Calculated properties

crystal  symmetry  system  theory  remark  theoretical E$_{gap}$ [eV]  experiment
WSi$_2$O$_6$  C222  -  hybrid DFT (HSE06)  -  1.90  -
ordered PtGe$_{0.125}$Si$_{0.875}$  Pm  -2.25% biaxial strain in the (010) plane  revTPSS  -  0.00  -
21R-SiC  R3m  +1.5% uniaxial strain along [1-100]  DFT (PBE)  -  1.74  unstrained SiC (21R, R3m): band gap = 2.86 eV (4.2 K, indirect, exciton gap (exciton binding energy not added))
Ga$_6$P$_5$As  P3m1  -  revPBE  -  0.94  -
WMo3S8  Pmm2  +0.75% biaxial strain in the (010) plane  GFN1-xTB (tight binding)  doubtful: it relaxed to a cell whose proportions differ from the given one's by over 8%  0.90  -
zinc-blende gallium(III) phosphide  -  -  HSE06+D3(BJ)  -  2.28  band gap = 2.26 eV (approximate)
Al$_4$GaP$_4$Sb  Cm  -  HSE06@PBE  -  1.35  -
intermetallic TaWNi$_3$Cu  R3m  -  DFT-LDA  -  0.00  -
ordered WSe$_{1.5}$Te$_{0.5}$  P3m1  P3m1 order with 20% unlike pairs  GLLB-SC  -  1.18  -
B$_2$NP  Cmm2  -  GW (G₀W₀@PBE)  -  1.53  -
magnesium cadmium zinc telluride (MgCdZn$_2$Te$_4$)  Pm  -  hybrid DFT (HSE06)  -  2.00  -
ReMo₃S₈  Pmm2, #25  uniaxial strain ε = +0.5% along [001]  rev-vdW-DF2  -  0.00  -
Ti8Si5Ge3  Pm  +1% biaxial strain in the (001) plane  SCAN  -  0.00  -
HgZn3S4  Cm  -  DFT-LDA  -  1.04  -
ordered AlP$_{0.5}$As$_{0.5}$  R3m  +1% biaxial strain in the (0001) plane, other dimensions held  HSE06@PBE  -  2.12  -
sulphur dioxide  Pmc2$_1$  -  HSE06@PBE  -  5.67  -
titanium indium aluminum oxide (Ti$_4$InAlO$_2$)  P$\bar{6}$m2  -0.8% biaxial strain in the (10-10) plane  DFT (PBE)  -  0.00  -
K$_4$Ag$_2$AsBi  Amm2  -1.5% biaxial strain in the (001) plane  DFT (PBEsol)  -  1.02  -
TiSn$_3$S$_4$Se$_4$  P3m1  -  GLLB-SC  -  0.70  -
paraelectric LN  R$\bar{3}$c  -1% biaxial strain in the (0001) plane  HSE06@PBE  -  4.47  unstrained LiNbO3 (R3c): optical gap = 3.8 eV (optical absorption)
B1 rubidium bromide  -  +2% biaxial strain in the (001) plane  DFT (r2SCAN)  -  4.74  unstrained RbBr (Fm-3m): band gap = 7.5 eV (at an uncertain temperature)
In$_3$GaSe$_3$S  P3m1  -1% biaxial strain in the (0001) plane  hybrid DFT (HSE06)  -  1.44  -
Sn$_2$WSiO$_8$  R3m  at 0.5 GPa  HSEsol  -  3.04  -
tin(IV) selenide  -  2D form, -1.2% biaxial strain in its plane  DFT (PBE)  -  0.73  -
indium scandium oxide (InScO$_2$)  P6$_3$/mmc  -  hybrid DFT (HSE06)  -  0.00  -
ordered SnS$_{1.5}$Se$_{0.5}$  P3m1  +0.5% biaxial strain in the (0001) plane  GW (G₀W₀@LDA)  -  0.93  -
Ti2CN  P4/mmm  +1.5% biaxial strain in the (100) plane, other dimensions held  DFT (PBE)  -  0.00  -
cobalt tantalate  C2/m  -  DFT (PBEsol)  doubtful  0.18  CoTa2O6 (P42/mnm): optical gap = 3.22 eV (taking the gap as direct, at an unstated temperature, by diffuse reflectance, on a powder)
Li$_2$Pt$_4$BiAsO$_8$  P4mm  -  HSE06@PBE  -  1.62  -
γ-Si3N4  Fd-3m  -  AM05  -  3.30  band gap = 5.05 eV (γ, spinel, direct)
indium aluminum arsenide (In$_2$AlAs$_3$)  I$\bar{4}$m2  -  GW (G₀W₀@PBE)  -  0.94  -
wurtzite lanthanum nitride  -  -  DFT (r2SCAN)  -  1.44  -